First-principles data

Compound	Space group	System	Theory	Remark	Result	experiment
NaBaAs	P63/mmc, #194	-	PBE	-	theoretical density 4.23 g cm⁻³; decomposition energy (negative if stable) 56 meV atom⁻¹; cohesion energy 2.81 eV atom⁻¹	-
LuWO4	P-1, #2	-	r2SCAN	-	theoretical density 9.48 g cm⁻³; decomposition energy (negative if stable) 92 meV atom⁻¹; cohesion energy 6.84 eV atom⁻¹	-
AcCuS2	Pnma	gap: HSE06, wavelength: 589, thickness: 500	r2SCAN with independent particles and HSE06's gap	-	independent-particle electronic dielectric constant 7.02	-
K2V3SbO10	Pna21, #33	-	r2SCAN+U	the magnetic order is undecided	largest local moment 1.47 Bohr magnetons; magnetisation μ0M 0.00 T; magnetic energy difference ΔE = E_other − EFM (lowest-energy other order) -1 meV per magnetic atom	-
Ag2S	Cmcm, #63	-	r2SCAN+D4	-	total magnetic moment per atom 0.00 μB per atom	-
NiRu2Be3	P63/mmc	-	r2SCAN	-	incompressibility 223 GPa	-
AuTeCl	P21/c	-	r2SCAN+rVV10	-	V/N 26.9 A^3/atom	-
zinc-blende HgSe	F-43m	-	r2SCAN	-	G-modulus 14 GPa; elastic modulus (E) 37 GPa	shear modulus = 14.8 GPa (isotropic average of measured elastic constants)